Computed values

[DFT-PBEsol] Ta-Nb-Co compound TaNbCo6 (P4/mmm, no. 123): volume = 11.5 Å³ per atom
[DFT-PBEsol] Mg2ZnO3 (magnesium zinc oxide) (P-3m1, no. 164), uniaxial strain ∥ [0001]: +0.8%: static dielectric constant = 14.9
[DFT (LDA)] ScAlN2 (scandium aluminum nitride) (P-6m2, no. 187), cell parameters taken from InAlN2: mean distance to the nearest neighbour = 2.034 Å, mean distance from the Sc site to its 5 nearest neighbours = 2.132 Å
[DFT-PBEsol] SiGe (Cm, no. 8), -1% (010) biaxial strain: longest distance from Si to its first shell of neighbours = 2.405 Å, strain normal to the (010) plane = 0.525 %
[PET-MAD-S 1.6 (machine-learned potential)] lithium indium oxide (I41/amd, no. 141), -1.2% (001) biaxial strain: volume = 10.9 Å³ per atom
[DFT-PBE] GaAlN2 (gallium aluminum nitride) (Cm, no. 8): hole mass (harmonic mean over directions) = 0.564 m_e
[DFT-r2SCAN] WMoO6 (tungsten molybdenum oxide) (Pc, no. 7): volume = 13.5 Å³ per atom
[DFT-r2SCAN] D022 vanadium trialuminide, +2.4% (001) biaxial strain: density of states within about 0.2 eV of the Fermi level = 0.225 states/eV per atom, mean Fermi velocity = 1.959 10⁵ m/s, energy relative to the unstrained cell = 15.79 meV/atom, mean in-plane stress, positive in tension = 7.011 GPa
[DFT-PBEsol] TiNbN2 (titanium niobium nitride) (P4/mmm, no. 123), uniaxial strain ∥ [110]: -0.5%: density of states within about 0.2 eV of the Fermi level = 0.445 states/eV per atom, mean Fermi velocity = 8.199 10⁵ m/s
[DFT-PBEsol] Lu-Mn-Al compound LuMn4Al8 (I4/mmm, no. 139), applied [110]–[001] shear of +3.6%: density of states within about 0.4 eV of the Fermi level = 0.666 states/eV per atom, energy relative to the unstrained cell = 4.879 meV/atom, shear stress = 3.078 GPa
[optB88-vdW] Pd-Ni-Zn compound PdNiZn2 (Pmmm, no. 47): volume = 13.4 Å³ per atom
[DFT-HSE06] ZrTiV2O8 (Imm2): net magnetic moment = 0.17 μB per atom
[PBE+U] Gd-Fe-In compound Gd2FeIn8 (P4/mmm, no. 123): lattice constant a = 4.629 Å, lattice constant c = 12.36 Å
[DFT-PBE] chromium(II,III) fluoride (C2/c, no. 15), uniaxial strain ∥ [010]: -2.25%: net magnetic moment = 1.00 μB per atom
[DFT-PBEsol] VCaAsO6 (Cm, no. 8) (remark: doubtful): mean electron effective mass = 4.50 electron masses
[HSE06@PBE] K2NaGaP2 (potassium sodium gallium phosphide) (Ibam, no. 72), uniaxial strain ∥ [010]: +1.5%: calculated smallest direct gap = 1.955 eV
[GW (G0W0@LDA)] cubic perovskite calcium titanium oxide: calculated band gap = 3.38 eV [experiment: CaTiO3 (perovskite, Pnma): band gap 3.5 eV (approximate)]
[optB86b-vdW] Th2P2SeS (P21/m), at 4 GPa: density of states within about 0.4 eV of the Fermi level = 0.273 states/eV per atom
[GFN1-xTB (tight binding)] Al3P2As (P3m1) (remark: without LO-TO splitting): highest zone-center phonon frequency = 413 cm⁻¹
[HSE06@PBE] AuKSeO6 (P312, no. 149): calculated smallest direct gap = 2.947 eV
[DFT (LDA)] Ge5SSeTe3 (Cm, no. 8), uniaxial strain ∥ [010]: +2%: energy relative to the unstrained cell = 2.463 meV/atom, uniaxial stress, positive in tension = 1.670 GPa
[TPSS] PtPdSi2 (platinum palladium silicide) (Pmn21, no. 31), -3% (001) biaxial strain: density of states within about 0.2 eV of the Fermi level = 0.307 states/eV per atom
[SevenNet-l3i5+D3(BJ) (machine-learned potential)] CsCl-type RbBr (Pm-3m), +0.75% uniaxial strain along [110] (remark: without LO-TO splitting): highest zone-center phonon frequency = 77 cm⁻¹ [experiment: RbBr (Fm-3m): highest zone-centre phonon 88 cm⁻¹ (film, far-infrared transmission)]
[DFT-PBEsol] Pb2ZrHfO6 (Fm-3m), on the lattice of Pb2ZrTiO6: mean electron effective mass = 0.25 electron masses